We ran PBE on As2Sb2SeTe5 [Pm] and found that its calculated smallest direct gap is 0.383 eV.
We ran WC on Ge5SiN8 [I-4] (+2% biaxial strain in the (001) plane) and found that its calculated smallest direct gap is 2.080 eV.
Experiment gives MgZnO2 (alloy, P63mc) a band gap of 4.5 eV (film). When MgZnO2 [R3m] (at 6 GPa) is calculated with PBE, the calculated smallest direct gap is 1.451 eV.
We ran HSE06@PBE on CO2 [C2] (-3% biaxial strain in the (001) plane) and found that its calculated smallest direct gap is 10.31 eV.
We ran mBJ on ScBi2GaO6 [R-3] (on the lattice of ScBi2AlO6) and found that its calculated smallest direct gap is 3.449 eV.
When matlockite-type BaFI (+1.6% uniaxial strain along [100], other dimensions held) is calculated with HSE06@PBE, the calculated smallest direct gap is 4.852 eV.
As measured, CdF2 (Fm-3m) has a smallest direct gap of 8.4 eV. When fluorite CdF2 is calculated with GW (G0W0 from PBE), the calculated smallest direct gap is 6.497 eV.
Measurements on CdZn3O4 (alloy, P63mc) find a band gap of 2.46 eV (film, near-band-edge luminescence). When CdZn3O4 [Cm] is calculated with GW (G0W0 from PBE), the calculated smallest direct gap is 1.052 eV.